DFT results

compound  symmetry  system  functional  remark  maximum zone-center phonon frequency (no LO-TO splitting) [1/cm]  measured
NiB (nickel monoboride)  #63  [100], [010] shear strain component = +6.75%  MACE-MPA-0 (machine-learned potential)  without LO-TO splitting  696  -
Zr2PdSb3  #115  (001)-plane biaxial strain: +3%  PET-OMat-S (machine-learned potential)  without LO-TO splitting  180  -
InAl4P3N2  #160  -  GGA-PBEsol  without LO-TO splitting  669  -
Ir6Zn3Al2Ga  #71  [001], [010] shear strain component = +3.6%  GGA-PBEsol  without LO-TO splitting  352  -
FrBaF3  #161  -  r²SCAN  without LO-TO splitting  383  -
Ti2AgZnGa2  #187  at p = 12 GPa  r²SCAN  without LO-TO splitting  282  -
KF2  #139  -  HSE  without LO-TO splitting  450  -
Al4NAs2Sb  I-4  -  PET-OMAD-S (machine-learned potential)  without LO-TO splitting  547  -
AlP3  R-3m  -  PET-MAD-S 1.6 (machine-learned potential)  without LO-TO splitting  433  -
SrO2 (strontium peroxide)  #71  -  optB88-vdW  without LO-TO splitting  827  SrO2 (I4/mmm): highest zone-centre phonon = 865 cm⁻¹ (powder, Raman)
K2ThCu2S4  #12  at p = 1.5 GPa  HSE  without LO-TO splitting  316  -
SrCa2N2  #164  -  GGA-PBEsol  without LO-TO splitting  395  -
KLiPdCl6  #149  -  GGA-PBEsol  without LO-TO splitting  350  -
MnCuAl  P4/nmm  -  SevenNet-0 (machine-learned potential)  without LO-TO splitting  445  -
InGaAl2Sb3As  Cm  -  GGA-PBEsol  without LO-TO splitting  327  -
AlIn3N2PAs  P1  -1% uniaxial strain along [001]  r²SCAN  without LO-TO splitting  657  -
hcp Al  P63/mmc  -0.8% uniaxial strain along [0001]  SevenNet-0 (machine-learned potential)  without LO-TO splitting  236  -
InGa2Al2N5  #160  -  GGA-PBEsol  without LO-TO splitting  803  -
YPtPdIn  #216  -  GGA-PBEsol  without LO-TO splitting  179  -
Mg2AuGaSe4  #121  at p = 8 GPa  GGA-PBEsol  without LO-TO splitting  346  -
Na3In3SeS5  P31m  at 0.5 GPa  HSE  without LO-TO splitting  287  -
BaTiTa2O8  #164  lattice parameters set to BaTiV2O8 values  r²SCAN  without LO-TO splitting  1077  -
Y2Se3 (yttrium sesquiselenide)  #70  -  MACE-MPA-0 (machine-learned potential)  without LO-TO splitting  214  -
Hf3VC4  #221  -  HSE  without LO-TO splitting  633  -